* ZnTe in F-43m, +1.2% biaxial strain in the (001) plane: HSE06 hybrid DFT calculated band gap 1.61 eV; vs experiment: unstrained ZnTe (F-43m): band gap 2.26 eV (bulk)
* InI, sheet: GGA-PBE (remark: without LO-TO splitting) highest zone-center phonon frequency 101 cm-1
* Sr2GaTaO6 in P4/mbm: RPBE (remark: doubtful: it includes the strain energy of another functional's geometry) energy relative to the I4/m order 27.64 meV/atom
* AlNO4 in P3221: SevenNet-l3i5+D3(BJ) (machine-learned potential) formation energy -1.05 eV/atom
* NiGaZn2 in P4/mmm, +0.5% biaxial strain in the (001) plane: GGA-PBE density of states within about 0.2 eV of the Fermi level 0.391 states/eV per atom, mean in-plane stress, positive in tension 0.587 GPa
* gamma-TiCu in P4/nmm: GGA-PBEsol volume 13.8 Å³/atom; vs experiment: volume 14.22 Å³/atom (diffraction)
* Ca3In3CdPb in R-3m: MACE-MPA-0 (machine-learned potential) formation energy -0.25 eV/atom
* ordered Sn0.5Ge0.5O in P4/nmm, +0.75% biaxial strain in the (001) plane: HSE06@PBE calculated band gap 1.83 eV
* Zr2TiVSi4 in Pmmm: WC (remark: doubtful: it includes the strain energy of another functional's geometry) formation energy -0.49 eV/atom
* HfSiC2 in R3m: GGA-PBE (remark: doubtful) hole mass (harmonic mean over directions) 1.320 m_e
* PtAl2 in I4/mmm, -3% biaxial strain in the (001) plane: EAM (force field) (remark: doubtful: it relaxed to a cell whose proportions differ from the given one's by over 8%) lowest optical phonon at the zone centre (negative if imaginary) 163.4 cm⁻¹
* FeNiB in Ima2, +2.4% uniaxial strain along [010], other dimensions held: GGA-PBEsol mean distance to the nearest neighbour 2.118 Å, shortest distance from Fe to its first shell of neighbours 2.137 Å, longest distance from Fe to its first shell of neighbours 2.710 Å